## Ca5Mg4Al (P4/mmm)
r2SCAN+SOC results
density of states within about 0.2 eV of the Fermi energy: 0.686 states/eV per atom

## Fr4AgBr3 (Cmmm)
r2SCAN meta-GGA results
onset energy of strong light absorption (abs. coeff. 10/μm): 2.473 eV
optical reflectance for 589 nm light: 12.23 %
real refractive index (589 nm): 2.076
optical extinction coefficient at a wavelength of 589 nm: 0.000
real refractive index (193 nm): 1.710
optical extinction coefficient at a wavelength of 193 nm: 0.450

## IrNiAg3Pt2 (Cm)
GGA-PBEsol results
density of states within about 0.2 eV of the Fermi energy: 1.129 states/eV per atom
spin polarization near E<sub>F</sub>: -30.49 %
maximum atom-resolved spin moment: 0.621 Bohr magnetons

## triclinic K<sub>2</sub>Sn<sub>4</sub>SeS<sub>7</sub> (P1), +3% biaxial strain in the (010) plane
GGA-PBEsol results
V/N: 30.4 Å^3/atom

## tetragonal Rb<sub>2</sub>TeO<sub>4</sub> (I4/mmm)
HSE06 hybrid DFT results
computed bandgap: 2.73 eV

## trigonal Mn<sub>2</sub>Rh<sub>3</sub>Sb (P-3m1)
GGA-PBEsol results
magnetic moment per atom: 1.55 μB/atom

## trigonal UAs<sub>2</sub>O<sub>6</sub> (P-3m1)
r2SCAN meta-GGA results
E<sub>f</sub>: -1.77 eV per atom

## trigonal ZnSiSe (P3m1)
HSE06 hybrid DFT results
remark: without LO-TO splitting
highest optical phonon frequency at Γ: 315 cm^-1

## trigonal CoCu (P-3m1)
DFT-LDA results
computed bandgap: 0.00 eV

## HfZr2Ru4Ge2Si2 (Immm), on the lattice of HfZr2Ni4Ge2Si2
GGA-PBEsol results
bulk modulus K: 293 GPa

## tetragonal Sr<sub>4</sub>Sb<sub>2</sub>O (I4mm)
GGA-PBEsol results
V/N: 29.9 Å^3/atom

## monoclinic C<sub>20</sub>H<sub>8</sub>S<sub>2</sub> (P2<sub>1</sub>/c), at 6 GPa
HSE06+D3 results
V/N: 8.6 Å^3/atom
expt.: C20H8S2 (P21/c) at ambient pressure: volume 10.75 Å³/atom (173 K, diffraction)

## orthorhombic Cu<sub>6</sub>GaSb (Pmm2)
PET-OMat-S (machine-learned potential) results
Hill-averaged shear modulus G<sub>H</sub>: 35.64 GPa
E<sub>VRH</sub>: 96.06 GPa
Hill-averaged Poisson ratio: 0.347
longitudinal wave speed c<sub>L</sub> in a polycrystal: 4.191 km s⁻¹
v<sub>t</sub> (polycrystal): 2.026 km s⁻¹
Debye temperature from elastic constants: 283.4 K

## monoclinic C<sub>4</sub>H<sub>3</sub>OsO<sub>4</sub>P (Cc)
SevenNet-l3i5+D3(BJ) (machine-learned potential) results
remark: doubtful: it relaxed to a cell whose proportions differ from the given one's by over 8%
wavenumber of the lowest-lying optical phonon at the Brillouin zone centre (negative if imaginary): 35.69 cm^-1

## trigonal ZrW<sub>2</sub>S<sub>8</sub> (P-3m1)
r2SCAN+D3(BJ) results
remark: doubtful
hole effective mass m<sub>h</sub>* harmonically averaged over directions: 0.777 m0

## tetragonal AgCuAl<sub>2</sub>S<sub>4</sub> (I-42m), +1% biaxial strain in the (001) plane
MS1 results
hole effective mass m<sub>h</sub>* harmonically averaged over directions: 0.794 m0